First-principles data

wurtzite AlN [P63mc]
functional: PBE
shear modulus (Hill average): 120.4 GPa
Young's modulus (Hill average): 299.0 GPa
elastic constant C11: 372.4 GPa
elastic constant C12: 127.1 GPa
elastic constant C13: 97.15 GPa
elastic constant C33: 352.1 GPa
measured: shear modulus 130.8 GPa, Young's modulus 310 GPa (ceramic, 99.8% purity), C11 410 GPa (wurtzite, 300 K), C12 140 GPa (hexagonal, single crystal, extracted by fitting measured SAW data, surface acoustic wave velocities), C13 98.9 GPa (single crystal, 300 K), C33 390 GPa (wurtzite, 300 K)